PET-OMat-S (machine-learned potential) run on monoclinic PbSr (#11) finished: mean atomic volume = 37.6 Å³ per atom [measured: PbSr (Cmcm): volume = 35.66 Å³/atom (diffraction)]
MEAM (force field) run on fcc Ti finished: mean atomic volume = 17.4 Å³ per atom [measured: Ti (P63/mmc): volume = 17.66 Å³/atom (diffraction)]
PBE+D3(BJ) run on HgIn2S4 (Fd-3m) finished: mean atomic volume = 23.5 Å³ per atom [measured: volume = 22.57 Å³/atom (diffraction)]
GGA-PBEsol run on tetragonal CGeSi2 (#115) finished: mean atomic volume = 15.0 Å³ per atom
DFT-LDA run on rhombohedral C2Ge3Si3Sn2 (#160) finished: mean atomic volume = 18.5 Å³ per atom
GGA-PBEsol run on triclinic NbO8TaY2 (#1) finished: mean atomic volume = 11.7 Å³ per atom
rigid-ion Morse (force field) run on orthorhombic GeMg2O8SiZn2 (#44) finished: mean atomic volume = 9.9 Å³ per atom
GGA-PBEsol run on body-centered cubic Li finished: mean atomic volume = 20.4 Å³ per atom [measured: volume = 21.63 Å³/atom (293 K, diffraction)]
r²SCAN run on PtNiSi2 (P4mm) finished: mean atomic volume = 13.1 Å³ per atom
GGA-PBE run on orthorhombic Ge2HfSi2Ti (#22) finished: mean atomic volume = 16.2 Å³ per atom
GGA-PBE run on Th2S3-type O3Ti2 finished: mean atomic volume = 9.2 Å³ per atom [measured: O3Ti2 (R-3c): volume = 10.53 Å³/atom (diffraction)]
GGA-PBEsol run on monoclinic AlAs2Ga3P2 (#6) finished: mean atomic volume = 21.4 Å³ per atom
PET-OMat-S (machine-learned potential) run on tetragonal FeMoNiPt (#99) finished: mean atomic volume = 13.5 Å³ per atom
GFN1-xTB (tight binding) run on monoclinic ordered AlP0.5As0.5 (#8) finished: mean atomic volume = 21.4 Å³ per atom
GGA-PBEsol run on lacunar spinel GaNb4Se8 finished: mean atomic volume = 21.4 Å³ per atom [measured: volume = 21.76 Å³/atom (diffraction)]
DFT-LDA run on tetragonal CoNiSi6Ti (#107) finished: mean atomic volume = 13.6 Å³ per atom
SevenNet-l3i5 (machine-learned potential) run on WMo2Ge4Si2 (C2/m) finished: mean atomic volume = 14.9 Å³ per atom
PET-MAD-S 1.6 (machine-learned potential) run on HfZrCu2Si4 (P4mm) finished: mean atomic volume = 15.2 Å³ per atom
GGA-PBE run on berlinite AlPO4 (P3121) finished: mean atomic volume = 13.8 Å³ per atom [measured: volume = 12.86 Å³/atom (diffraction)]
SevenNet-0 (machine-learned potential) run on Ti2ZrRuO8 (Immm) finished: mean atomic volume = 11.4 Å³ per atom
GGA-PBE run on ZnSiN2 (P3m1) finished: mean atomic volume = 10.7 Å³ per atom
r²SCAN run on 4H-SeZn finished: mean atomic volume = 22.7 Å³ per atom [measured: SeZn (F-43m): volume = 22.76 Å³/atom (diffraction)]
SevenNet-0+D3(BJ) (machine-learned potential) run on GaAl4P3Sb2 (R3m) finished: mean atomic volume = 23.2 Å³ per atom
GGA-PBE run on tetragonal B2Mo3 (#127) finished: mean atomic volume = 11.5 Å³ per atom
r²SCAN run on cubic ordered ZnTe0.75S0.25 (#215) finished: mean atomic volume = 26.1 Å³ per atom
GGA-PBE run on monoclinic C3Ge2PbSi3Sn3 (#8) finished: mean atomic volume = 20.6 Å³ per atom
PBE+D3(BJ) run on monoclinic ordered WS0.5Se1.5 (#11) finished: mean atomic volume = 19.3 Å³ per atom
GGA-PBE run on monoclinic Ag2BiCs2K2Sb (#6) finished: mean atomic volume = 40.9 Å³ per atom
GGA-PBEsol run on tetragonal Lu2NbO8Ta (#119) finished: mean atomic volume = 14.0 Å³ per atom
GGA-PBE run on orthorhombic Si4VZr (#22) finished: mean atomic volume = 14.8 Å³ per atom
GGA-PBEsol run on monoclinic BrCl2H2KO (#7) finished: mean atomic volume = 24.8 Å³ per atom
GGA-PBEsol run on orthorhombic CoScSn (#69) finished: mean atomic volume = 17.2 Å³ per atom